Calculated properties

At the r²SCAN+U level, orthorhombic Cl4CoCs [F222, No. 22] shows a site magnetic moment (max.) of 2.84 μB, a magnetization of 0.00 T and an energy of the lowest non-ferromagnetic order relative to the ferromagnetic state of -22 meV per magnetic atom.
At the PBE level, rhombohedral MgO3Te [R-3, No. 148] shows a volume of 17.6 Å3/atom.
At the r²SCAN+rVV10 level, monoclinic Br2Pt [C2/m, No. 12] shows a net magnetization of 0.00 μB/atom.
At the r²SCAN+rVV10 level, PdTiF8 [C2] shows a heat of formation of -2.51 eV/atom.
At the r²SCAN+rVV10 level, Cs2NbOF5 [I4mm] shows a net magnetization of 0.00 μB/atom.
According to r²SCAN, cubic CoMg6O8 [Fm-3m, No. 225] has a heat of formation of -2.62 eV/atom.
According to HSE06, rhombohedral Cl2CsNaO8 [R3m, No. 160] has a volume of 17.6 Å3/atom.
At the r²SCAN level, orthorhombic CrLi2MoO4 [Pmc2_1, No. 26] (remark: the magnetic order is undecided) shows a site magnetic moment (max.) of 1.95 μB, a magnetization of 0.00 T and an absolute DOS spin polarization at EF of 0.0 %.
At the HSE06 level, RbHgBi [P63/mmc] shows a volume of 40.7 Å3/atom.
At the r²SCAN+rVV10 level, monoclinic Na2O8TeTi2 [C2/m, No. 12] shows a bulk modulus of 81 GPa.
At the PBEsol+DMFT at 600 K, paramagnetic level, rhombohedral CrKSe2 [R-3m, No. 166] (double counting: following, kelvin: 600) shows a DMFT band gap in the paramagnetic phase of 1.3 eV, a maximum single-axis long-lived local moment of the paramagnetic phase from DMFT of 3.2 μB and a maximum DMFT instantaneous local moment √⟨m_z²⟩ of 3.44 μB.
At the r²SCAN+rVV10 level, monoclinic Au2Cu3Na5O10 [C2/m, No. 12] shows a bulk modulus of 78 GPa.
At the r²SCAN level, tetragonal OV8 [P4_2/mnm, No. 136] shows a net magnetization of 0.00 μB/atom.
According to r²SCAN, tetragonal Pd3Zn [I4/mmm, No. 139] has a net magnetization of 0.00 μB/atom.
At the r²SCAN+D4 level, tetragonal H4INO4 [I4_1/a, No. 88] shows a heat of formation of -0.42 eV/atom. In experiments on H4INO4 (I41/a), the formation enthalpy is -339 kJ/mol, or -0.351 eV/atom.
According to r²SCAN+D4, Li4SbS2Br3 [C2/m] has a net magnetization of 0.00 μB/atom.
According to HSEsol, tetragonal Al5K4NaTe10 [I4/m, No. 87] has a net magnetization of 0.00 μB/atom.
At the r²SCAN level, monoclinic Cl5Mn2 [C2/c, No. 15] shows a volume of 23.6 Å3/atom.
At the r²SCAN+U level, tetragonal CrFO4S [P4/n, No. 85] shows a calculated Eg^dir of 2.91 eV.
At the PBEsol level, cubic Cu2GaTi [Fm-3m, No. 225] shows a PBEsol temperature derivative of pressure at constant volume and 300 K of 5.92 MPa/K.
At the PBE level, hexagonal IrMn [P6_3/mmc, No. 194] shows a heat of formation of -0.15 eV/atom.
According to r²SCAN, RbNiMoF6 [F-43m] has a calculated density of 4.35 g cm⁻³, an energy above the lowest-energy combination of other phases of 45 meV per atom and a crystal binding energy relative to isolated atoms of 4.39 eV/atom.
At the PBE force theorem level, rhombohedral Ba3Ir2O9 [R-3m, No. 166] (transition: Néel) shows a θCW (magnetic force theorem) of -264 K.
According to r²SCAN+rVV10, HfOSe [P213] has a volume of 16.1 Å3/atom.
According to r²SCAN+rVV10, cubic Cl3MgTl [Pm-3m, No. 221] has a Tl-s weight at the VB edge of 11 %.
At the r²SCAN+U level, natrochalcite-type H3Mo2NaNi2O10 shows a calculated Eg^dir of 3.41 eV.
At the r²SCAN+U level, rhombohedral Al3FeO6 [R-3, No. 148] (remark: the magnetic order is undecided) shows a site magnetic moment (max.) of 3.94 μB, a magnetization of 0.65 T and an energy of the lowest non-ferromagnetic order relative to the ferromagnetic state of 0.0 meV per magnetic atom.
At the PBE level, tusionite (B2MnO6Sn) shows a site magnetic moment (max.) of 4.23 μB, a magnetization of 0.00 T and an energy of the lowest non-ferromagnetic order relative to the ferromagnetic state of -5 meV per magnetic atom. When it is measured, the saturation moment per atom is 0.502 μB (powder, in a saturating field, 1.8 K, saturation magnetization in fields up to 14 T).
According to r²SCAN, ZnPdPt2O6 [Cmmm] has a calculated energy gap of 1.00 eV.
According to r²SCAN+rVV10, tetragonal CuGeTi [I4/mmm, No. 139] has a heat of formation of -0.50 eV/atom.
According to r²SCAN, triclinic AlH6Li2Na [P1, No. 1] has a volume of 9.8 Å3/atom.
According to r²SCAN, monoclinic F4LuRb [P2_1/m, No. 11] has a volume of 14.5 Å3/atom.